First-principles data

[DFT-PBEsol] In₃GaSb₂P₂ in Cmm2, No. 35, under 3 GPa pressure: a = 8.418 Å, unit-cell parameter b = 8.506 Å, c lattice constant = 6.013 Å, volumetric mass density = 5.551 g/cm3, mean distance to the closest neighbouring atom = 2.499 Å
[PBE+D3(BJ)] SnGeGaSb₃Te₈ in Pm, No. 6, -1.2% [010] uniaxial strain: a = 7.277 Å, unit-cell parameter b = 4.111 Å, c lattice constant = 13.68 Å, volumetric mass density = 6.780 g/cm3, mean distance to the closest neighbouring atom = 2.916 Å, shortest Sn nearest-neighbour distance = 3.007 Å
[DFT-PBE] GaAl₄P₃As₂ in Imm2, No. 44, (001)-plane biaxial strain: +2%: a = 4.037 Å, unit-cell parameter b = 20.17 Å, c lattice constant = 5.489 Å, volumetric mass density = 3.124 g/cm3, mean distance to the closest neighbouring atom = 2.419 Å, shortest P nearest-neighbour distance = 2.402 Å
[DFT-PBE] GeSiCSn in R3m, No. 160: a = 3.770 Å, c lattice constant = 18.57 Å, volumetric mass density = 5.041 g/cm3, mean distance to the closest neighbouring atom = 2.114 Å, shortest Si nearest-neighbour distance = 1.902 Å, maximum first-shell bond length around silicon = 1.902 Å
[rev-vdW-DF2] Ge₂SbGaTe₅ in P3m1, No. 156, (0001)-plane biaxial strain: -1.5%: a = 4.129 Å, c lattice constant = 16.99 Å, volumetric mass density = 6.450 g/cm3, mean distance to the closest neighbouring atom = 2.909 Å, shortest Te nearest-neighbour distance = 2.764 Å, maximum first-shell bond length around tellurium = 3.171 Å
[DFT (r2SCAN)] Ge2SeTe in P4/mmm, at 0.5 GPa: a = 4.094 Å, c lattice constant = 5.791 Å, volumetric mass density = 6.020 g/cm3, mean distance to the closest neighbouring atom = 2.895 Å, shortest Te nearest-neighbour distance = 2.895 Å, maximum first-shell bond length around tellurium = 2.895 Å
[DFT-PBE] ZrCoGe in Pnma, No. 62: a = 6.565 Å, unit-cell parameter b = 3.946 Å, c lattice constant = 7.228 Å
[DFT-PBEsol] Cs₂SnPbCl₆ in P4/mmm, No. 123, (001)-plane biaxial strain: -2%: a = 5.457 Å, c lattice constant = 11.20 Å, volumetric mass density = 4.007 g/cm3, mean distance to the closest neighbouring atom = 2.961 Å, shortest Cs nearest-neighbour distance = 3.858 Å, maximum first-shell bond length around cesium = 3.935 Å
[r2SCAN+rVV10] GeBiSb3Te7 in P3m1, -0.75% biaxial strain in the (0001) plane: a = 4.264 Å, c lattice constant = 24.39 Å, volumetric mass density = 6.660 g/cm3, mean distance to the closest neighbouring atom = 3.013 Å, shortest Sb nearest-neighbour distance = 2.994 Å, maximum first-shell bond length around antimony = 3.177 Å
[rev-vdW-DF2] ReTe₂ in P6₃/mmc, No. 194: a = 3.679 Å, c lattice constant = 13.34 Å, volumetric mass density = 9.376 g/cm3, mean distance to the closest neighbouring atom = 2.702 Å, shortest interatomic distance involving Re = 2.702 Å [observed: ReTe2 (orthorhombic, Pbca): density = 9.712 g/cm³ (X-ray density)]
[DFT-PBEsol] Hf2Ti3N5 in R-3m, +2% uniaxial strain along [0001]: a = 3.059 Å, c lattice constant = 37.98 Å, volumetric mass density = 9.239 g/cm3, mean distance to the closest neighbouring atom = 2.159 Å, shortest Ti nearest-neighbour distance = 2.126 Å, maximum first-shell bond length around titanium = 2.167 Å
[DFT-PBEsol] TlCu₄Se₃ in P4/mmm, No. 123, -3% [001] uniaxial strain: a = 3.883 Å, c lattice constant = 9.797 Å, volumetric mass density = 7.816 g/cm3, mean distance to the closest neighbouring atom = 2.533 Å, shortest Tl nearest-neighbour distance = 3.331 Å, maximum first-shell bond length around thallium = 3.331 Å [observed: unstrained TlCu4Se3 (P4/mmm): a = 3.976 Å (300 K, powder X-ray diffraction)]
[DFT-PBEsol] Nb₃AsP₂ in Cm, No. 8, (001)-plane biaxial strain: +3%: a = 12.22 Å, unit-cell parameter b = 3.457 Å, c lattice constant = 9.871 Å, volumetric mass density = 6.915 g/cm3, mean distance to the closest neighbouring atom = 2.549 Å, shortest As nearest-neighbour distance = 2.611 Å
[DFT (LDA)] MnSe in I-4m2, +2% biaxial strain in the (110) plane: a = 3.954 Å, c lattice constant = 5.547 Å, volumetric mass density = 5.134 g/cm3, mean distance to the closest neighbouring atom = 2.415 Å, shortest Se nearest-neighbour distance = 2.415 Å, maximum first-shell bond length around selenium = 2.415 Å [observed: unstrained MnSe (cubic, Fm-3m): density = 5.45 g/cm³ (298 K)]
[DFT (r2SCAN)] Tl₃AsSe₃ in R3m, No. 160, under 2 GPa pressure: a = 9.790 Å, c lattice constant = 7.043 Å, volumetric mass density = 7.882 g/cm3, mean distance to the closest neighbouring atom = 2.708 Å, shortest Tl nearest-neighbour distance = 3.131 Å, ΔV/V = -7.611 % [observed: Tl3AsSe3 (R3m) at ambient pressure: a = 9.87, c = 7.094 Å (diffraction), density = 7.7 g/cm³]
[DFT-PBEsol] TaGe2 in P6222: a = 4.941 Å, c lattice constant = 6.731 Å, volumetric mass density = 11.42 g/cm3, mean distance to the closest neighbouring atom = 2.653 Å [observed: a = 4.95, c = 6.74 Å (hexagonal), density = 11.392 g/cm³ (CrSi2 type, X-ray density)]